First-principles data

compound; symmetry; case; theory; remark; net magnetic moment μ [Bohr magnetons per atom]; measured
Pt3Ni2Au; P4/mmm; at 2.5 GPa; AM05; -; 0.4; -
CrTiLi2S4; P2/m; -; SCAN; -; 0.5; -
Ga3GdO6; R3; +1.2% [0001] uniaxial strain; PBEsol; -; 0.7; -
NiFe2W; P4/mmm; 2.5 GPa; AM05; -; 0.4; -
NiCuBa2O4; C2/m; -; PBEsol+SOC; -; 0.1; -
WNiF6; R-3; -; r2SCAN+rVV10; -; 0.0; -
Pt8Mo2WCr; I4/mmm; -; HSE06; -; 0.1; -
LaLuFe2O6; R32; -; r2SCAN; -; 1.0; -
Co4Ni; I4/m; -; r2SCAN+rVV10; -; 1.6; -
Pt3Ni; Pm-3m; in the unit cell of TaPt3; PBEsol; -; 0.4; -
Ru2Gd; Fd-3m; -; r2SCAN; not the ground state; 0.1; Ru2Gd (MgZn2 type, P63/mmc): saturation moment per atom = 2.1 μB (0 K)
Au2Pd4MnMgN2; I4/mmm; -; HSE06; not the ground state; 0.4; -
CrRb2F5; P4/mmm; (001)-plane biaxial strain: +4.5%, cell clamped out of plane; HSE03; -; 0.0; -
FeAlSr6O2; Fm-3m; -1.5% [111] uniaxial strain; BEEF-vdW; -; 0.1; -
Ni7Pt; Fm-3m; -; PBEsol+SOC; -; 0.6; -
Mn2CoIn; F-43m; -1.5% biaxial strain in the (111) plane; LDA; not the ground state; 1.9; unstrained Mn2CoIn (F-43m): saturation moment per atom = 0.475 μB (polycrystal, 5 K, SQUID)
Au4Rh4Pt; I4/mmm; -; HSE06; -; 0.7; -
ThCr2Si2-type Co2LaP2; -; -; PBEsol; -; 0.1; saturation moment per atom = 0.156 μB (tetragonal, magnetic measurement)
Co8Lu3Yb; P-4m2; -; HISS; -; 0.9; -
PbNiFe2; F-43m; -; PBEsol+SOC; -; 1.3; -
MoPbF6; R-3; -; TASK; -; 0.3; -
AgCuV2O4; P-6m2; -; SCAN+rVV10; -; 0.4; -
Co3Si; Fm-3m; -; BLYP; -; 0.9; -
NiO; R-3m; -3% uniaxial strain along [1-100], other dimensions held; r2SCAN; -; 0.0; -